Calculated properties

## MgCdTe2 [P3m1], (11-20) surface, 6.9 Å film
r2SCAN results
calculated band gap: 2.63 eV

## Cd2SiO4 [Pbam], (010) surface, 4.9 Å film
HSE06+D4 results
ionization potential: 5.50 eV

## Al4PAs3 [Amm2], Sn substituting for Al (next to 2 As and 2 P), 1 in 32
PBE results
remark: doubtful: it includes the strain energy of another functional's geometry
substitution energy: 1.86 eV

## ordered InAs0.8Sb0.2(11-20) surface [R3m, no. 160], film 4.4 angstroms in thickness
PBEsol results
mean distance to the nearest neighbour: 2.612 Å
distance between the film's outermost nuclei: 3.197 Å
shortest distance between two atoms: 2.587 Å

## 1T-HfS2, neutral sulfur vacancy (VS), 27 atoms per supercell
r²SCAN+rVV10 results
calculated widest gap near the Fermi level: 1.461 eV
calculated gap between filled and empty levels: 0.000 eV
measured: undoped HfS2 (P-3m1): band gap 1.7 eV

## TiSi, slab model of the (100) surface, thickness ~11 Å, Zr replacing the outermost Ti atoms
PBEsol results
mean distance to the nearest neighbour: 2.651 Å
height between the outermost atoms: 9.456 Å
distance from a replaced site to the nearest atom of the rest of the film: 2.740 Å

## Ba2CaNBi [P4/mmm]
PBE+D4 results
bulk modulus: 41 GPa

## ordered Cs0.5Rb0.5I(11-20) surface [R-3m, no. 166], film 8.1 angstroms in thickness
HSE06@PBE results
ionization potential: 5.70 eV